First-principles data

GW (G₀W₀@r²SCAN) run on lithium cyanate (LiOCN) (space group R3m) finished: calculated band gap = 8.36 eV
HSE06 with spin-orbit coupling run on KNa2Cu3P2 (space group R-3m) finished: calculated band gap = 1.23 eV
HSE06 run on Cs2ZnInCl5 (space group I4/mcm) finished: calculated band gap = 4.60 eV
r2SCAN run on LiPdH2 (space group P4/mmm) finished: calculated band gap = 0.00 eV
r2SCAN run on LiTlCaO3 (space group C2/m) finished: calculated band gap = 1.74 eV
HSE06 run on Li7NbO4F4 (space group Fmm2) finished: calculated band gap = 3.56 eV
HSE06 run on barium monoferrite (BaFe2S4) finished: calculated band gap = 2.31 eV
G0W0 with spin-orbit coupling run on potassium tribromide (KBr3) (space group C2/c) finished: calculated band gap = 4.42 eV
HSE06 run on Cs4HgS2 (space group P3m1) finished: calculated band gap = 2.15 eV
HSE06 run on ZrGeTe4 (space group Cmc21) finished: calculated band gap = 0.79 eV [lab value: band gap 0.5 eV (photoresponse onset)]
r2SCAN run on SrPtBe (space group P213) finished: calculated band gap = 0.00 eV
r2SCAN run on HfZnAl2 (space group I4/mmm) finished: calculated band gap = 0.00 eV